Calculated properties

r2SCAN predicts that Y$_{2}$HfO$_{5}$ in Cmcm, No. 63 (under biaxial strain of -1.2% in the (001) plane) has a calculated electronic band gap of 4.82 eV. N12-SX gives an ultrathin sheet of Ga$_{2}$Si$_{2}$P$_{3}$Br$_{3}$ a calculated electronic band gap of 2.97 eV. mTASK gives In$_{3}$GaAs$_{3}$P in P4/mmm, No. 123 (under biaxial strain of -2.4% in the (001) plane) a calculated electronic band gap of 0.00 eV. revM06 predicts that Al$_{3}$BNP$_{3}$ in Cm, No. 8 (under biaxial strain of -1% in the (010) plane) has a calculated electronic band gap of 2.46 eV. B1WC predicts that HgZn$_{3}$SeTe$_{3}$ in Amm2, No. 38 has a calculated electronic band gap of 0.84 eV. SOGGA11-X gives orthorhombic cesium lead tribromide (uniaxially strained by -2.4% along [010], zero transverse strain) a calculated electronic band gap of 5.40 eV. TM predicts that scheelite-type YVO4 in I41/a (-4.5% uniaxial strain along [001]) has a calculated electronic band gap of 3.02 eV. Experimentally, unstrained YVO4 (zircon, I41/amd) has a band gap of 3.8 eV (single crystal, optical absorption and reflectance). LDA predicts that ordered Sn$_{1.5}$Si$_{0.5}$Pb in P3m1, No. 156 (using the Sn$_{3}$Ge$_{2}$Si cell parameters) has a calculated electronic band gap of 0.00 eV.